1. cadmium hafnate (CdHfO3) [R3c], (11-20)-oriented surface, 11.0 Å thick: r2SCANh ionisation energy 7.09 eV
2. lithium cuprate (Li2CuO2) [Immm], (010)-oriented surface, 3.6 Å thick: LDA ionisation energy 3.14 eV
3. rock-salt LuBi [Fm-3m], (001) surface, 15.3 Å film: vdW-DF-cx theoretical band gap 0.00 eV; vs observed: bulk LuBi (Fm-3m): band gap 0 eV (metallic, no gap)
4. tetragonal rutile vanadium dioxide, (100)-oriented surface, 11.3 Å thick: LDA surface energy per unit area 0.90 J m⁻²